First-principles data

crystal	symmetry	system	functional	remark	result	experimental value
AgAl₂LiSe₄	I-4, #82	V_Se×, 32-atom supercell, elemental reference states	SevenNet-l3i5 (machine-learned potential)	-	defect formation energy 3.44 eV	-
stannite-type Cu₂HgSiTe₄	-	(100) slab, 12.2-Å-thick slab	SevenNet-0 (machine-learned potential)	-	specific surface energy 0.34 J m-2	-
Cu₂O₂Sr	I4₁/amd, #141	Ag_Cu, 1/12 substitution	hybrid DFT (HSE06)	-	theoretical largest energy gap near the Fermi level 3.153 eV; theoretical E_gap (HOMO-LUMO) 3.153 eV	undoped Cu2O2Sr (I41/amd): band gap 3.3 eV
alpha-Ti	P63/mmc	(10-11) surface, 11.0 Å film	hybrid DFT (HSE06)	doubtful: it includes the strain energy of another functional's geometry	specific surface energy 2.20 J m-2	Ti (P63/mmc): mean surface energy 1.7 J/m²
W6Mo	I4/mmm	(101) surface, 9.4 Å film	hybrid DFT (HSE06)	-	work function 3.95 eV	-
FeHf₃Sn₂Zr₃	P-62m, #189	-	DFT-PBEsol	-	theoretical energy gap 0.00 eV	-
F₂ORe	-	2D form	BEEF-vdW	-	work function 7.47 eV	-
SrMg2Ti2O7	Imm2	-	hybrid DFT (HSE06)	-	theoretical largest energy gap near the Fermi level 3.772 eV; theoretical E_gap (HOMO-LUMO) 3.772 eV	-